Simulation summary

zinc metagermanate ilmenite was studied in PBEsol+D3(BJ), where its computed minimum direct band gap equals 2.529 eV.
Sr3AsCl3 (Pm-3m) (on the lattice of Sr3PCl3) was studied in HSE03, where its computed minimum direct band gap equals 2.035 eV.
Within HSE03, CuBiF4 (R-3m, #166) (under 2.5 GPa pressure) is found to have a computed minimum direct band gap of 2.426 eV.
AlN (P63/mmc) (started as NiAs type) was studied in GW (G0W0@PBE), where its computed minimum direct band gap equals 6.555 eV. In the lab, AlN (F-43m) shows a smallest direct gap of 5.93 eV (film, spectroscopic ellipsometry).
Within PBE0@PBE, In3AlO6 (R3, #146) (shear strain of +1.8% between the [1-100] and [0001] directions) is found to have a computed minimum direct band gap of 3.855 eV.
Be2ZnH6 (C222, #21) was studied in LDA, where its computed minimum direct band gap equals 5.286 eV.
Within GW (G0W0@PBE), tetragonal PTO (constrained to the BaTiO3 lattice) is found to have a computed minimum direct band gap of 3.767 eV.
A sheet of In6Se5S (+2.4% biaxial strain in its plane) was studied in GLLB-SC, where its computed minimum direct band gap equals 2.457 eV.